TiNb$_2$CN$_2$ (I4mm) was studied in PET-OMat-S (machine-learned potential), where its lowest ω$_{opt}$(Γ) (< 0 if imaginary) equals 145.7 cm^-1.
TaNbSb2 (Imm2) was studied in GGA-PBE, where its lowest ω$_{opt}$(Γ) (< 0 if imaginary) equals 100.8 cm^-1.
Within LDA, CdCl2-type NiCl2 (R-3m) (-1% biaxial strain in the (0001) plane) is found to have a lowest ω$_{opt}$(Γ) (< 0 if imaginary) of 186.5 cm^-1.
Within PET-OMat-S (machine-learned potential), InTlAlAs$_3$ (Cm) is found to have a lowest ω$_{opt}$(Γ) (< 0 if imaginary) of 40.68 cm^-1.
Within Buckingham (force field), rutile titanium(IV) oxide (P4$_2$/mnm) (+1.5% biaxial (001) strain at constant perpendicular cell length) is found to have a lowest ω$_{opt}$(Γ) (< 0 if imaginary) of 169.2 cm^-1.
K2TaNbO6 (Amm2) was studied in GGA-PBEsol, where its lowest ω$_{opt}$(Γ) (< 0 if imaginary) equals -124.2 cm^-1, its average high-frequency dielectric constant equals 5.731 and its polarization-averaged long-wavelength refractive index equals 2.394. Experimentally, KTa0.5Nb0.5O3 (alloy) has a refractive index of 2.275 (film, at 488 nm).
rock salt scandium(III) nitride ((111) in-plane biaxial strain of +3%) was studied in LDA, where its lowest ω$_{opt}$(Γ) (< 0 if imaginary) equals 257.2 cm^-1.
In3GaSe4 (P3m1) (-2% biaxial strain in the (0001) plane) was studied in PET-OMat-S+D3(BJ) (machine-learned potential), where its lowest ω$_{opt}$(Γ) (< 0 if imaginary) equals 17.15 cm^-1.
Au2CdSiSe4 (I-4) was studied in MACE-MPA-0 (machine-learned potential), where its lowest ω$_{opt}$(Γ) (< 0 if imaginary) equals -25.34 cm^-1.
SiGe (Pmma) (-2% biaxial strain in the (010) plane) was studied in PET-OMAD-S (machine-learned potential), where its lowest ω$_{opt}$(Γ) (< 0 if imaginary) equals 89.13 cm^-1.
Cs$_2$Ge$_2$Cl$_3$Br$_3$ (P$\bar{4}$m2) was studied in PET-OMAD-S (machine-learned potential), where its lowest ω$_{opt}$(Γ) (< 0 if imaginary) equals -135.6 cm^-1.
MgZn$_2$Se$_3$ (P3m1) was studied in r²SCAN, where its lowest ω$_{opt}$(Γ) (< 0 if imaginary) equals 48.08 cm^-1.
Within PET-OMat-S (machine-learned potential), D03 triiron aluminide is found to have a lowest ω$_{opt}$(Γ) (< 0 if imaginary) of 200.1 cm^-1.
Within MACE-MPA-0 (machine-learned potential), zinc blende cadmium(II) selenide (F$\bar{4}$3m) (+2% biaxial (001) strain at constant perpendicular cell length) is found to have a lowest ω$_{opt}$(Γ) (< 0 if imaginary) of 134.9 cm^-1.
Within PW91+U, a nanosheet of nickelous iodide is found to have a lowest ω$_{opt}$(Γ) (< 0 if imaginary) of 61.82 cm^-1.
B2 ScAl ((111) in-plane biaxial strain of +3%) was studied in GGA-PBEsol, where its lowest ω$_{opt}$(Γ) (< 0 if imaginary) equals 253.1 cm^-1.
Within r²SCAN, Sc$_3$GaAs$_4$ (P3m1) is found to have a lowest ω$_{opt}$(Γ) (< 0 if imaginary) of 44.96 cm^-1.
fluorite-type nickel disilicide (uniaxially strained by -3% along [001]) was studied in GGA-PBEsol, where its lowest ω$_{opt}$(Γ) (< 0 if imaginary) equals 309.5 cm^-1.
cubic mercury difluoride (under an applied pressure of 5 GPa) was studied in GGA-PBEsol, where its lowest ω$_{opt}$(Γ) (< 0 if imaginary) equals 221.3 cm^-1.
Within PET-OMat-S (machine-learned potential), TaNiGeSi (Pmn21) is found to have a lowest ω$_{opt}$(Γ) (< 0 if imaginary) of 31.83 cm^-1.
Within PBEsol+D3, trigonal elemental selenium ((0001) in-plane biaxial strain of -1.6%) is found to have a lowest ω$_{opt}$(Γ) (< 0 if imaginary) of 136.8 cm^-1.
CoMnFeS$_4$ (Imma) was studied in MACE-MPA-0 (machine-learned potential) (remark: not the ground state), where its lowest ω$_{opt}$(Γ) (< 0 if imaginary) equals 92.35 cm^-1.
Sr2HfZrO6 (Fm-3m) was studied in GGA-PBE, where its lowest ω$_{opt}$(Γ) (< 0 if imaginary) equals -169.0 cm^-1.
Sn$_2$LaTaO$_6$ (R$\bar{3}$) was studied in MACE-MPA-0+D3(BJ) (machine-learned potential), where its lowest ω$_{opt}$(Γ) (< 0 if imaginary) equals -70.72 cm^-1.
Within MACE-MPA-0 (machine-learned potential), CrNbCSi (R3m) is found to have a lowest ω$_{opt}$(Γ) (< 0 if imaginary) of 158.1 cm^-1.
strontium titanium trioxide (Amm2) was studied in GGA-PBE, where its lowest ω$_{opt}$(Γ) (< 0 if imaginary) equals -45.18 cm^-1, its average high-frequency dielectric constant equals 5.910 and its polarization-averaged long-wavelength refractive index equals 2.431. When SrTiO3 (Pm-3m) is measured, the electronic permittivity is 5.8 (powder, infrared reflectivity fit) and the refractive index is 2.49 (average index).
Within LDA, SnSi$_2$Ge$_3$ (I$\bar{4}$m2) (+3% biaxial (001) strain at constant perpendicular cell length) is found to have a lowest ω$_{opt}$(Γ) (< 0 if imaginary) of 70.01 cm^-1.
Within GGA-PBE, a nanosheet of tin(II) oxide (biaxial strain ε$_∥$ = -2%) is found to have a lowest ω$_{opt}$(Γ) (< 0 if imaginary) of 107.1 cm^-1.
Within PET-OMat-S (machine-learned potential), Pd$_2$Au$_3$Cd$_2$Si$_3$ (P2/m) is found to have a lowest ω$_{opt}$(Γ) (< 0 if imaginary) of 16.14 cm^-1.
Si$_5$C$_3$Ge$_2$ (P3m1) was studied in PET-MAD-S 1.6 (machine-learned potential), where its lowest ω$_{opt}$(Γ) (< 0 if imaginary) equals 29.26 cm^-1.
Within PET-MAD-S 1.6 (machine-learned potential), LaPd$_2$Ge$_2$ (I4/mmm) (under an applied pressure of 6 GPa) is found to have a lowest ω$_{opt}$(Γ) (< 0 if imaginary) of 81.75 cm^-1.
Within LDA, h-magnesium monoxide (under an applied pressure of 8 GPa) is found to have a lowest ω$_{opt}$(Γ) (< 0 if imaginary) of 300.4 cm^-1.